First-principles data

With HSE06@PBE, we obtain for theta-aluminum(III) oxide (+2.4% [001] uniaxial strain) a calculated smallest direct gap of 6.750 eV. When unstrained Al2O3 (R-3c) is measured, the band gap is 9.0 eV.
With HSE06+D3(BJ)-ATM, we obtain for h-ScN (space group P63/mmc) a calculated smallest direct gap of 2.324 eV. When ScN (rock-salt, Fm-3m) is measured, the smallest direct gap is 2.1 eV.
With r2SCAN+D3(BJ)-ATM, we obtain for SrHgPBr (space group Pmm2, #25) a calculated smallest direct gap of 1.123 eV.
With HSE06@PBE, we obtain for GaAlN₂ (space group P3m1, #156) (+1% [11̄00] uniaxial strain) a calculated smallest direct gap of 4.150 eV.
Calculations on HfZrCl₈ (space group P1̄, #2) (under biaxial strain of -3.6% in the (100) plane) with HSE06@PBE yield a calculated smallest direct gap of 5.113 eV.
Calculations on Ga₂PAs (space group Cm, #8) (+1.6% [001] uniaxial strain) with PBEsol+D3(BJ)+SOC yield a calculated smallest direct gap of 0.845 eV. Measurements on GaP0.5As0.5 (alloy, F-43m) find a smallest direct gap of 2.04 eV (polycrystal, 1e+17 carriers per cm³, 300 K, electroreflectance).
Calculations on HfTi₂SiO₈ (space group Pmmm, #47) with DFT-PBE yield a calculated smallest direct gap of 1.379 eV.
Calculations on Ge5Si3 (space group P3m1) (+0.5% uniaxial strain along [11-20]) with DFT-HSE06 yield a calculated smallest direct gap of 0.828 eV.
With PBE0@PBE, we obtain for rutile hafnium(IV) oxide a calculated smallest direct gap of 6.483 eV. As measured, HfO2 (phase not stated) has a smallest direct gap of 5.9 eV.
Calculations on HfSi₄C₅ (space group P3m1, #156) with MS2 yield a calculated smallest direct gap of 1.175 eV.
Calculations on BaSrPt₂O₆ (space group P6̄m2, #187) (5 GPa) with DFT-r2SCAN yield a calculated smallest direct gap of 2.371 eV.
With r2SCAN0, we obtain for Li₃LaBi₂ (space group P3̄m1, #164) (under biaxial strain of -2% in the (0001) plane) a calculated smallest direct gap of 1.840 eV.
Calculations on Pb₂Hg₃S₅ (space group I4̄m2, #119) with DFT-PBEsol yield a calculated smallest direct gap of 0.539 eV.
Calculations on monoclinic indium(II) selenide with r2SCAN+D3(BJ) yield a calculated smallest direct gap of 1.639 eV. As measured, InSe (rhombohedral, R3m) has a smallest direct gap of 1.35 eV.
Calculations on Sc₄InN₅ (space group Immm, #71) (under biaxial strain of -1.5% in the (001) plane) with DFT-r2SCAN yield a calculated smallest direct gap of 1.131 eV.
With mBJ, we obtain for Os4GeSi3 (space group R3) a calculated smallest direct gap of 0.605 eV.
With DFT-HSE06, we obtain for ScGaAl₂O₆ (space group P3̄m1, #164) a calculated smallest direct gap of 4.883 eV.
Calculations on SnSSe (space group P2₁/m, #11) (under biaxial strain of -0.8% in the (100) plane) with B3PW91 yield a calculated smallest direct gap of 1.968 eV.
With HSE06@PBE, we obtain for α-GeSe (space group Pnma) (-0.8% biaxial strain in the (100) plane) a calculated smallest direct gap of 1.283 eV. As measured, unstrained GeSe (orthorhombic layered, Pnma) has a smallest direct gap of 1.21 eV (300 K, photoreflectance).
With DFT-PBEsol, we obtain for InGaPAs (space group Cm, #8) (+1.5% [010] uniaxial strain) a calculated smallest direct gap of 0.375 eV.
With DFT-PBEsol, we obtain for Ca₃AsCl₃ (space group Pm3̄m, #221) a calculated smallest direct gap of 1.668 eV.
With PBE0, we obtain for In₂AlN₃ (space group P3m1, #156) a calculated smallest direct gap of 1.838 eV.
With DFT-PBEsol, we obtain for Li₂TaNbO₆ (space group R3̄, #148) (under biaxial strain of +0.8% in the (0001) plane) a calculated smallest direct gap of 2.966 eV.
With HSE06@PBE, we obtain for HfCl4 (space group P2/c) (+2.25% shear strain between [010] and [001]) a calculated smallest direct gap of 5.412 eV.